Ir7Mn4Ge6 (space group Im-3m) / DFT (PBE) / cell volume per atom 15.4 Å³ per atom
fcc Ir (space group Fm-3m), at 8 GPa / DFT (PBEsol) / density of states within about 0.2 eV of the Fermi energy 0.883 states/eV per atom / average electron speed at the Fermi level 8.167 10⁵ m/s
TaTiO4 (space group Cmmm) / DFT (LDA) / ΔH_f -3.21 eV per atom
Al2BN3 (space group P3m1) / DFT (r2SCAN) / cell volume per atom 9.0 Å³ per atom
TiHfO4 (space group P2_12_12), (001)-plane biaxial strain: -1% / PET-OMat-S (machine-learned potential) / cell volume per atom 11.3 Å³ per atom
grattarolaite (Fe3PO7), biaxially strained by +2.4% in the (0001) plane, cell otherwise fixed / DFT (PBE) (remark: not the ground state) / avg. NN distance r_NN 1.783 Å / shortest P–neighbor distance in the first coordination shell 1.557 Å / distance from phosphorus to the furthest atom in its first coordination sphere 1.595 Å
AgLi (space group Pm-3m), cell parameters taken from LiPt / DFT (PBE) / ν_VRH 0.364 / v_L (polycrystal) 4.551 km s⁻¹ / transverse wave speed c_T in a polycrystalline solid 2.107 km s⁻¹ / Debye characteristic temperature from elastic data 301.8 K
Ni2GeSi (space group Pm) / DFT (PBEsol) (remark: doubtful: it includes the strain energy of another functional's geometry) / ΔH_f -0.39 eV per atom
α-Ca, -3% axial strain in the [001] direction / MEAM (force field) / E(ε) − E(0) 1.239 meV atom⁻¹ / uniaxial stress (+ tensile, − compressive) -0.285 GPa
SnSi3 (space group Fmm2) / SevenNet-l3i5 (machine-learned potential) / cell volume per atom 25.0 Å³ per atom
Sn2HgSeTe2 (space group P-3m1), -0.5% biaxial strain in the (0001) plane / WC / calculated bandgap energy 0.00 eV
Al4ZnMgO8 (space group F-43m), (001)-plane biaxial strain: +0.75% / DFT (PBE) / E(ε) − E(0) 0.764 meV atom⁻¹ / mean in-plane stress (negative in compression) 1.848 GPa
PdCo3 (space group P-6m2) / DFT (LDA) / density of states within about 0.2 eV of the Fermi energy 1.026 states/eV per atom / average electron speed at the Fermi level 2.961 10⁵ m/s / spin polarization near the Fermi level -64.37 % / largest on-site spin moment 1.661 Bohr magnetons
RuBiO3 (space group R3c) / rSCAN / density of states within about 0.2 eV of the Fermi energy 0.572 states/eV per atom
GaIn2Sb3 (space group P3m1) / PET-OMat-S (machine-learned potential) (remark: without LO-TO splitting) / highest-frequency Γ mode without LO–TO splitting 192 cm⁻¹
hexagonal La2O3 (space group P-3m1) / LAK / cell volume per atom 17.0 Å³ per atom; vs experiment: La2O3 (Ia-3): volume = 18.62 Å³/atom (diffraction)
B1 CrN / MACE-MPA-0 (machine-learned potential) (remark: not the ground state; without LO-TO splitting) / highest-frequency Γ mode without LO–TO splitting 223 cm⁻¹; vs experiment: CrN (Fm-3m): highest zone-centre phonon = 403 cm⁻¹ (film, 300 K, far-infrared ellipsometry)
beta-Sn (space group I4_1/amd) / DFT (r2SCAN) / cell volume per atom 27.6 Å³ per atom; vs experiment: volume = 27.06 Å³/atom (298 K, diffraction)
In2Te3 (space group R-3m), at p = 4.5 GPa / PBE+D3(BJ) / density of states within about 0.2 eV of the Fermi energy 0.268 states/eV per atom / shear modulus (VRH average) 21.82 GPa / Young's modulus E in the Hill approximation 59.09 GPa / C11 102.8 GPa / C12 47.55 GPa / C13 53.92 GPa
Mo10Ge3Si3 (space group Fmm2), -1.6% uniaxial strain along [100] / MACE-MPA-0 (machine-learned potential) / E(ε) − E(0) 3.207 meV atom⁻¹ / uniaxial stress (+ tensile, − compressive) -4.477 GPa
Ni4CoSi10 (space group C2/m), (001)-plane biaxial strain: +0.5% / MACE-MPA-0 (machine-learned potential) / E(ε) − E(0) 0.450 meV atom⁻¹ / mean in-plane stress (negative in compression) 1.085 GPa
wurtzite AlN (space group P6_3mc), +1% axial strain in the [11-20] direction / MEAM (force field) / E(ε) − E(0) 0.557 meV atom⁻¹ / uniaxial stress (+ tensile, − compressive) 1.506 GPa
SiO2 (space group P6_422), +1.5% axial strain in the [1-100] direction / DFT (r2SCAN) / cell volume per atom 13.7 Å³ per atom; vs experiment: unstrained SiO2 (P6222): volume = 13.23 Å³/atom (diffraction)
Nb2Mo2GeSi7 (space group P4mm) / DFT (r2SCAN) / cell volume per atom 14.2 Å³ per atom
MnS (space group R-3m), (0001)-plane biaxial strain: +1.2% / DFT (PBEsol) / net magnetic moment μ 0.00 μB/atom
Ga4PAs3 (space group Cm) / AM05 / orientationally averaged effective hole mass (harmonic average) 0.069 mₑ
Al2GaScN4 (space group P-42m) / GW (G₀W₀@PBE) / calculated bandgap energy 4.20 eV
CuGaAsCl (space group I212121) / DFT (PBE) / ΔH_f -0.28 eV per atom
GeSb2Se2Te2, atomically thin sheet / rev-vdW-DF2 / a 4.125 Å / avg. NN distance r_NN 2.868 Å / z_max − z_min of the atomic positions 10.75 Å
hexagonal GaN, (10-10)-plane biaxial strain: +2.4% / GW (G₀W₀@PBEsol) / calculated bandgap energy 2.36 eV; vs experiment: unstrained GaN (wurtzite, P63mc): band gap = 3.4 eV (optical)
AlLa3C (space group Pm-3m), (001)-plane biaxial strain: +1.5% / DFT (PBEsol) / density of states within about 0.2 eV of the Fermi energy 0.796 states/eV per atom
rock-salt InAs, (111)-plane biaxial strain: +1.6% / DFT (PBEsol) / calculated bandgap energy 0.00 eV; vs experiment: unstrained InAs (phase not stated): band gap = 0.36 eV (direct, approximate value)